Ag2CrO4 (Pnma) / B3LYP / computed least direct gap 3.28 eV
YNiAl2 (Cmcm) / PBE+D3 / lattice constant a 4.023 Å / lattice constant b 10.100 Å / lattice constant c 6.794 Å
delta-yttrium(III) sulfide / r2SCANh / computed band gap 2.5 eV [expt.: band gap = 2.58 eV (monoclinic)]
orthorhombic KV4O10 (Cmcm, no. 63) / LAK / volume 13 Å³ per atom [expt.: volume = 13.26 Å³/atom (diffraction)]
orthorhombic magnesium tetraboride (MgB4) (Pnma, no. 62) / BLYP / lattice constant a 5.595 Å / lattice constant b 4.411 Å / lattice constant c 7.370 Å [expt.: a = 5.464, b = 4.428, c = 7.472 Å (diffraction, on the paper's own axes)]
α-gallium fluoride / vdW-DF2 / computed least direct gap 4.39 eV [expt.: band gap = 9.8 eV]
cubic rubidium hexaiodotellurate / r2SCAN0 / energy of formation -0.9 eV per atom
tetragonal dinickel boride (Ni2B) (I4/mcm, no. 140) / r2SCAN+D3 / energy of formation -0.3 eV per atom [expt.: formation enthalpy = -0.22 eV/atom (tetragonal, 298 K)]
α-germanium monosulfide / DFT-PBE / volume 22 Å³ per atom [expt.: volume = 20.54 Å³/atom (diffraction)]
tetragonal silver aluminum telluride (AgAlTe2) (I-42d, no. 122) / optB88-vdW / volume 31 Å³ per atom [expt.: volume = 29.31 Å³/atom (diffraction)]
tetragonal sodium borohydride (P42/nmc, no. 137) / DFT-r2SCAN / bulk modulus 22 GPa [expt.: bulk modulus = 22.2 GPa (tetragonal)]
zircon-type thulium phosphate / r2SCAN, at 300 K with vibrations / volume 12 Å³ per atom [expt.: volume = 11.62 Å³/atom (diffraction)]
jadarite (NaLiHSiB3O8) / AM05 / bulk modulus 51 GPa
MnP-type IrSi (Pnma) / DFT-HSE06 / lattice constant a 5.563 Å / lattice constant b 3.140 Å / lattice constant c 6.359 Å [expt.: a = 5.558, b = 3.211, c = 6.273 Å (diffraction, on the paper's own axes)]
iridarsenite (iridium diarsenide), structure from r2SCAN relaxation / HSE06 with spin-orbit coupling / computed band gap 1.3 eV [expt.: optical gap = 1.0 eV (298 K, approximate)]
orthorhombic YCu2 (Imma, no. 74) / MACE-MPA-0 (a learned potential that was trained on PBE), at its own relaxed structure and not DFT's / volume 18 Å³ per atom [expt.: volume = 18.07 Å³/atom (diffraction)]